{"compound": "triclinic CuWO4", "space_group": "P-1", "method": "RPBE", "remark": "it relaxed far from the starting structure", "incompressibility [GPa]": 53, "observed": "bulk modulus = 139 GPa (triclinic cuproscheelite, high-pressure powder x-ray diffraction)"}